Computed values

Zr2BS MAX phase by DFT-r2SCAN -> magnetic moment 0.00 μB/atom
Mo3SbTe5 (P-3m1, no. 164) by r2SCAN+D4 -> magnetic moment 0.00 μB/atom
TiGeTe3 (Pnma, no. 62) by r2SCAN+D4 -> magnetic moment 0.00 μB/atom
Hg2Ag2BaS4 (P4/nbm, no. 125) by DFT-r2SCAN -> atomic volume 28.4 A^3/atom
lithium cobalt oxide (I-42d, no. 122) by r2SCAN+U -> mass per unit volume 3.78 g/cm3, formation energy with respect to competing phases 162 meV/atom [expt.: LiCoO2 (layered, R-3m): density = 5.1 g/cm³ (theoretical density)]
Be2MgH6 (C2/c, no. 15) by DFT-HSE06 -> theoretical VBM–CBM gap 5.91 eV
BeTa2GdB5 (P63/mmc, no. 194) by the learned potential PET-OMATPES, at its own relaxed structure and not DFT's -> mean atomic volume of the MLFF-optimized structure 10.33 A^3/atom, E_f (MLIP energies, MLIP-relaxed geometries) -0.723 eV/atom, ML-potential decomposition energy (negative if stable, all structures relaxed with the same potential) 3 meV/atom
MoAl5 (R-3c) by DFT-r2SCAN -> formation energy from the elements -0.26 eV/atom
thallium oxychloride (R-3m, no. 166) by rev-vdW-DF2 -> mass per unit volume 7.33 g/cm3, formation energy with respect to competing phases 15 meV/atom
cubic rubidium hexabromostannate by an optimally tuned hybrid (PBE-based, with a spin-orbit correction) -> theoretical difference between the minimum direct gap and the fundamental gap with the optimally tuned hybrid functional 0.00 eV
Al3Sr4LiN6 (Im-3m, no. 229) by DFT-r2SCAN -> mass per unit volume 3.45 g/cm3, formation energy with respect to competing phases 587 meV/atom, crystal binding energy relative to isolated atoms 4.04 eV/atom
nickel subsulfide (R32, no. 155) by DFT-PBE -> magnetic moment 0.00 μB/atom
manganese mononitride (Cccm, no. 66) by DFT-r2SCAN -> mass per unit volume 5.30 g/cm3, formation energy with respect to competing phases 190 meV/atom, crystal binding energy relative to isolated atoms 4.41 eV/atom
manganese carbonate (R32, no. 155) by r2SCAN+U -> maximum local magnetic moment 4.31 μ_B, net magnetization 0.00 T, magnetic energy difference ΔE = E_other − EFM (lowest-energy other order) -11.1 meV per magnetic atom [expt.: MnCO3 (calcite, R-3c): ordered moment = 5 μB (for Mn)]
hafnium oxide (Pmn21, no. 31) by DFT-HSE06 -> theoretical min. direct gap 5.75 eV [expt.: HfO2 (phase not stated): smallest direct gap = 5.9 eV]
BaSrFe4O8 (P21) by DFT-r2SCAN -> magnetic moment 0.00 μB/atom
cesium tetrachloroaluminate (I-4, no. 82) by DFT-r2SCAN -> atomic volume 31.2 A^3/atom [expt.: CsAlCl4 (Pnma): volume = 32.35 Å³/atom (diffraction)]
AuIr2La3 (R-3c, no. 167) by DFT-r2SCAN -> formation energy from the elements -0.83 eV/atom
tetragonal cesium azide by DFT-HSE06 -> formation energy from the elements -0.06 eV/atom [expt.: formation enthalpy = -0.026 eV/atom (298 K)]
boron triiodide (P63/mmc, no. 194) by HSE06+D3 -> theoretical min. direct gap 2.70 eV, mass per unit volume 3.46 g/cm3, formation energy with respect to competing phases 96 meV/atom [expt.: BI3 (P63/m): density = 3.96 g/cm³ (298 K)]
Co2S7 (P21/m, no. 11) by DFT-HSE06 -> theoretical VBM–CBM gap 1.36 eV
V4TaP5 (P-6m2, no. 187) by DFT-r2SCAN -> bulk modulus B0 182 GPa
AlRu4LaGe3 (I4mm, no. 107) by DFT-r2SCAN -> mass per unit volume 8.91 g/cm3, formation energy with respect to competing phases 52 meV/atom, crystal binding energy relative to isolated atoms 5.51 eV/atom, DOS(EF) 0.56 per eV per atom
KMo2F6 (I-4m2) by r2SCAN+U -> atomic volume 18.2 A^3/atom
Gd3Ca4At17 (C2/m, no. 12) by DFT-r2SCAN -> mass per unit volume 6.11 g/cm3, formation energy with respect to competing phases 5 meV/atom
OsHfSi (P-62m, no. 189) by DFT-r2SCAN -> formation energy from the elements -0.89 eV/atom
PtTlF6 (R-3, no. 148) by DFT-r2SCAN -> mass per unit volume 8.08 g/cm3, formation energy with respect to competing phases 29 meV/atom, crystal binding energy relative to isolated atoms 3.32 eV/atom, DOS(EF) 0.26 per eV per atom
K2MnWO6 (Fm-3m) by DFT-r2SCAN -> maximum local magnetic moment 2.39 μ_B, net magnetization 0.00 T, magnetic energy difference ΔE = E_other − EFM (lowest-energy other order) -46 meV per magnetic atom
antimony telluroiodide (P3m1, no. 156) by r2SCAN+rVV10 -> static dielectric constant 35.8
IrMgSr2O6 (I4/m, no. 87) by r2SCAN+rVV10 -> atomic volume 12.1 A^3/atom
SiH3(OH) (Cc) by r2SCAN+D4 -> atomic volume 11.0 A^3/atom
CrCoBi2O6 (R3, no. 146) by DFT-r2SCAN -> magnetic moment 0.30 μB/atom